First-principles data

Formula & Symmetry & Case & Functional & Remark & Result & expt. \\
\hline
ordered Sn$_{0.5}$Ge$_{0.5}$Pb$_6$ & R3m & - & AM05 & - & N(E) within ~0.4 eV of E$_F$ 0.303 states/eV per atom & - \\
FeRhNi$_2$ & Fm$\bar{3}$m & - & DFT (PBE) & doubtful: a missing or small moment may come from starting with too little spin, or none & formation energy 0.29 eV atom⁻¹ & - \\
Au2AgSn & Amm2 & +4.5% uniaxial strain along [001], other dimensions held & DFT (PBEsol) & - & N(E) within ~0.2 eV of E$_F$ 0.296 states/eV per atom; strain-induced change in total energy 12.15 meV per atom; tension-positive uniaxial stress 4.290 GPa & - \\
ordered Mg$_{0.5}$Zn$_{0.5}$SnO$_3$ & R3 & - & vdW-DF-cx & - & directionally averaged hole effective mass (harmonic mean) 2.288 m_0 & - \\
ordered Sn$_{0.2}$Ge$_{0.8}$ & R3m & -1.2% biaxial strain parallel to (010) & DFT (PBE) & - & average volume per atom 25.9 Å^3/atom & - \\
ordered Mg$_{0.25}$Cd$_{0.5}$Zn$_{0.25}$S & P3m1 & ε_[1$\bar{1}$00] = -1%, uniaxial & BLYP & - & calculated electronic band gap 1.62 eV & - \\
Ag$_3$Zn$_3$Sn$_2$ & Pmm2 & - & PBE+SOC & doubtful & N(E) within ~0.2 eV of E$_F$ 0.317 states/eV per atom & - \\
SnV2S6 & - & sheet, on the lattice of SnPt2S6 & WC & - & net magnetization 0.12 μ_B/atom & - \\
rhombohedral aluminum carbide & R$\bar{3}$m & ε_[0001] = +1%, uniaxial & DFT (PBEsol) & without LO-TO splitting & highest phonon wavenumber at q = 0 (without LO–TO splitting) 834 cm^-1 & unstrained Al4C3 (R-3m): highest zone-centre phonon = 864.4 cm⁻¹ (powder, Raman) \\
CuPt-ordered GaAlAs2 & R3m & - & DFT-LDA & - & shear modulus (VRH average) 44.22 GPa; Young's modulus E in the Hill approximation 110.6 GPa; VRH Poisson's ratio 0.251; hardness (Vickers, empirical estimate) 6.677 GPa; speed of sound (longitudinal, polycrystalline) 5.377 km/s & - \\
Ag2BiSbS4 & C2/m & - & DFT (PBEsol) & doubtful: the gap is so narrow that the bands may be crossed or inverted & calculated direct band gap 0.467 eV & - \\
ordered Sn$_{0.5}$Ge$_{0.5}$S$_{0.5}$Se$_{0.5}$ & Pm & - & HSE06@PBE & - & calculated electronic band gap 1.04 eV & - \\
NaLaSn$_2$O$_6$ & P4/mmm & - & DFT (PBE) & - & calculated electronic band gap 1.35 eV & - \\
titanium aluminide & P$\bar{6}$m2 & external pressure of 12 GPa & r2SCAN meta-GGA & - & average volume per atom 15.1 Å^3/atom & - \\
LaIn$_3$ & Pm$\bar{3}$m & - & MACE-MPA-0 (machine-learned potential) & - & average volume per atom 27.5 Å^3/atom & - \\
PtNi$_7$Ge$_7$Si & Cm & -1.6% biaxial strain parallel to (001) & r2SCAN meta-GGA & - & average volume per atom 13.3 Å^3/atom & - \\
wurtzite GaAs & P63mc & - & AM05 & - & shear modulus (VRH average) 42.14 GPa; Young's modulus E in the Hill approximation 104.3 GPa; second-order elastic constant C$_{11}$ 127.6 GPa; second-order elastic constant C$_{12}$ 41.73 GPa; second-order elastic constant C$_{13}$ 27.22 GPa & GaAs (F-43m): shear modulus = 46.6 GPa, Young's modulus = 119 GPa (single crystal) \\
B2 CoAl & Pm-3m & - & r2SCAN meta-GGA & without LO-TO splitting & highest phonon wavenumber at q = 0 (without LO–TO splitting) 348 cm^-1 & - \\
Ba$_2$NF & P$\bar{3}$m1 & - & DFT (PBE) & - & lattice parameter a 3.917 Å; cell parameter along the c axis 6.953 Å; crystallographic density D$_x$ 5.531 g/cm3; mean nearest-neighbour distance 2.798 Å; d$_{min}$(F–first shell) 2.972 Å; distance from F to its farthest first-shell neighbor 2.972 Å & - \\
ordered Mg$_{0.5}$Zn$_{0.5}$O & P3m1 & - & rev-vdW-DF2 & - & calculated direct band gap 1.649 eV & Mg0.5Zn0.5O (alloy, P63mc): band gap = 4.5 eV (film) \\
Cd3S2Se & P-3m1 & - & r2SCAN meta-GGA & - & average volume per atom 21.2 Å^3/atom & - \\
ordered W$_{0.5}$Mo$_{0.5}$S$_{0.75}$Se$_{1.25}$ & Pm & -2.4% biaxial strain parallel to (001) & PBE+D3(BJ) & - & calculated electronic band gap 0.82 eV & - \\
In$_2$Ga$_2$NSb$_3$ & R3m & - & DFT (PBE) & - & N(E) within ~0.2 eV of E$_F$ 0.268 states/eV per atom & - \\
ordered InP$_{0.5}$As$_{0.5}$ & R$\bar{3}$m & - & GFN1-xTB (tight binding) & - & second-order elastic constant C$_{44}$ 94.24 GPa; VRH Poisson's ratio 0.318; speed of sound (longitudinal, polycrystalline) 4.569 km/s; polycrystalline shear wave velocity 2.358 km/s; Θ$_D$ (elastic) 291.4 K & - \\